Computed values

We ran GFN1-xTB (tight binding) on cubic InAs (F-43m, #216) (-1.2% biaxial strain in the (111) plane) (remark: without LO-TO splitting) and found that its top zone-centre optical mode is 233 1/cm. Measurements on unstrained InAs (F-43m) find a highest zone-centre phonon of 221.8 cm⁻¹ (polycrystal, 295 K, micro-Raman). We ran PBE+U on orthorhombic CdCrB3O7 (Cmme, #67) and found that its largest atomic spin magnetic moment is 2.950 μ_B. We ran DFT (PBE) on Ti2AgCu (P4mm) (+0.75% biaxial strain in the (001) plane) and found that its cell volume per atom is 15.9 Å^3/atom. When orthorhombic SiC (Pmma, #51) is calculated with GFN1-xTB (tight binding) (remark: doubtful: it relaxed to a cell whose proportions differ from the given one's by over 8%), the cell volume per atom is 11.6 Å^3/atom. In the lab, SiC (R3m) shows a volume of 10.33 Å³/atom (diffraction). When tetragonal MoGaAs (I4mm, #107) is calculated with DFT (LDA), the enthalpy of formation is -0.27 eV/atom. We ran DFT (PBEsol) on trigonal MoZrTiN3 (P3m1, #156) and found that its mass density is 7.453 g/cc, its average nearest-neighbour interatomic distance is 2.152 Å, its a is 3.071 Å, its lattice constant c is 7.561 Å and its mean distance between the molybdenum site and the 6 closest atoms is 2.169 Å. We ran MACE-MPA-0 (machine-learned potential) on CuPt-ordered InGaAs2 (R3m) (+1% biaxial strain in the (0001) plane) and found that its cell volume per atom is 27.2 Å^3/atom. We ran MACE-MPA-0 (machine-learned potential) on GeSi4C4Sn (P3m1) (remark: doubtful: it relaxed to a cell whose proportions differ from the given one's by over 8%) and found that its single-crystal elastic constant C44 is 44.93 GPa, its ν_VRH is 0.306, its Vickers hardness predicted by an empirical model is 9.087 GPa, its longitudinal sound speed in the polycrystalline material is 7.043 km s⁻¹, its polycrystalline transverse sound velocity is 3.721 km s⁻¹ and its Debye temperature from elastic wave velocities is 520.9 K. When Pb2NI (R-3m) is calculated with DFT (r2SCAN), the a is 3.908 Å, the lattice constant c is 23.57 Å, the mass density is 8.872 g/cc and the average nearest-neighbour interatomic distance is 2.824 Å. When a freestanding sheet of WReS3Se is calculated with PET-OMat-S (machine-learned potential), the enthalpy of formation is -0.54 eV/atom. When rhombohedral NaAgClBr (R3m, #160) (+2% biaxial strain in the (0001) plane) is calculated with DFT (PBE), the computed E_g (direct) is 2.259 eV. We ran DFT (PBEsol) on orthorhombic NbTi3Si2Ge2 (Pmmm, #47) (at 5 GPa) and found that its a is 3.569 Å, its lattice constant b is 4.394 Å, its lattice constant c is 7.481 Å, its mass density is 6.198 g/cc, its average nearest-neighbour interatomic distance is 2.575 Å and its shortest Ti nearest-neighbour distance is 2.551 Å. When rhombohedral BaFe2NbO6 (R3, #146) is calculated with MACE-MPA-0 (machine-learned potential), the cell volume per atom is 13.3 Å^3/atom. When orthorhombic TmEu2Sn5 (Cmcm, #63) is calculated with PBE+U, the cell volume per atom is 28.3 Å^3/atom. When chalcostibite-type CuSbSe2 (-2.4% biaxial strain in the (010) plane) is calculated with PBEsol0, the computed E_g (direct) is 1.903 eV. We ran DFT (PBE) on rhombohedral NiAg (R-3m, #166) (+1.5% uniaxial strain along [0001], other dimensions held) and found that its computed electronic band gap is 0.00 eV. We ran DFT (PBE) on trigonal Hf2ZrCN2 (P-3m1, #164) and found that its enthalpy of formation is -1.55 eV/atom. We ran PBE+D3 on tetragonal SnZnO2 (P4mm, #99) (remark: doubtful) and found that its direction-averaged hole mass m_h (harmonic mean) is 0.985 mₑ. When cubic ScNi3 (Pm-3m, #221) is calculated with DFT (PBEsol), the DOS near E_F (about ±0.2 eV) is 0.964 states/eV per atom, the average Fermi velocity is 2.159 10⁵ m/s, the DOS spin polarization near E_F is -42.68 %, the polycrystalline shear modulus in the Voigt-Reuss-Hill approximation is 79.10 GPa, the Young's modulus (Voigt–Reuss–Hill average) is 204.6 GPa and the single-crystal elastic constant C11 is 238.9 GPa. When cubic NiPdRh4S8 (F-43m, #216) (+2.4% biaxial strain in the (001) plane) is calculated with DFT (PBE), the DOS near E_F (about ±0.4 eV) is 0.633 states/eV per atom, the elastic strain energy is 7.553 meV per atom and the mean in-plane stress σ_∥ (positive = tensile) is 2.811 GPa. When triclinic K2Si4O9 (P-1, #2) is calculated with hybrid DFT (HSE06), the computed E_g (direct) is 6.297 eV. We ran DFT (LDA) on a sheet of SnGeSeTe (+1% uniaxial strain along a shortest lattice vector) (remark: doubtful) and found that its ionization potential is 5.05 eV. When trigonal Sn2GeSe3 (P-3m1, #164) is calculated with DFT (PBE), the a is 4.190 Å, the lattice constant c is 10.29 Å, the mass density is 5.805 g/cc, the average nearest-neighbour interatomic distance is 2.944 Å, the shortest Ge nearest-neighbour distance is 2.878 Å and the maximum distance from Ge to its first-shell neighbors is 2.878 Å. When rhombohedral Ge2BiGaTe5 (R3m, #160) is calculated with PET-OMat-S (machine-learned potential) (remark: doubtful: it includes the strain energy of another functional's geometry), the enthalpy of formation is -0.14 eV/atom.